SevenNet-0 (machine-learned potential) run on Ba2LaRuO6 [R-3], -0.75% biaxial strain in the (0001) plane (remark: not the ground state) finished: volume = 16.1 Å3/atom; vs observed: unstrained Ba2LaRuO6 (P-1): volume = 15.59 Å³/atom (diffraction)
DFT (PBEsol) run on Cu3 In1 S2 [C2/m] finished: volume = 16.9 Å3/atom